DFT (PBEsol) predicts that CaNiSn [P4/nmm] has a volume per atom of 22 A^3/atom.
r²SCAN+rVV10 predicts that KVCl3 [Pnma] has a volume per atom of 24 A^3/atom.
DFT (r2SCAN) predicts that Mn3Ga4Si3N10 [P1] has a mass density of 5.09 g cm⁻³, an E_hull (compound itself excluded from the hull) of 82 meV atom⁻¹ and a cohesive energy of 4.95 eV/atom.
DFT (r2SCAN) gives CuGd11SiS15 [P1] a formation energy of -2.1 eV/atom.
vdW-DF3-opt2 gives La3Te2I2 [R-3m] a volume per atom of 36 A^3/atom.
a fit to the RPA's screening (on r²SCAN's bands) gives Cs2PSe5 [P-1] an inverse screening length of 1.14 Å⁻¹.
r²SCAN+rVV10 predicts that AgHgSCl [Pmma] has a calculated bandgap of 1.8 eV.
DFT (PBE) gives the cesium gallium selenide CsGaSe3 [P21/c] a volume per atom of 36 A^3/atom. Experimentally, it has a volume of 32.34 Å³/atom (diffraction).
r²SCAN+rVV10 gives silicon (Si) a shear modulus G of 68 GPa and an E of 166 GPa. In the lab, Si (Fd-3m) shows a shear modulus of 66.2 GPa and a Young's modulus of 160 GPa (300 K, nominal value).
DFT (r2SCAN) gives Be2H2O [I-4m2] a formation energy of -1.2 eV/atom.
r²SCANh gives calcium zinc oxysulfide (CaZnOS) [R3m] a volume per atom of 17 A^3/atom.
a test of r²SCAN+U's magnetic order (no splitting calculated) predicts that the calcium manganese oxide Ca5MnO6 [C2/m] has a HSE06 mean altermagnetic band splitting of 0.000 eV.
DFT (PBE) gives the calcium beryllium nitride CaBe5N4 [I-4] a volume per atom of 8 A^3/atom.
r²SCAN+rVV10 gives RaThBr6 [R-3] a net magnetization of 0.0 μ_B/atom.
r²SCAN+U predicts that the silver manganese vanadium oxide Ag3MnV2O8 [C2/m] has a net magnetization of 0.0 μ_B/atom.
DFT (r2SCAN) predicts that the potassium ruthenium niobium oxide K2RuNbO6 [P4/mmm] has a mass density of 5.00 g cm⁻³, an E_hull (compound itself excluded from the hull) of 23 meV atom⁻¹ and a cohesive energy of 5.22 eV/atom.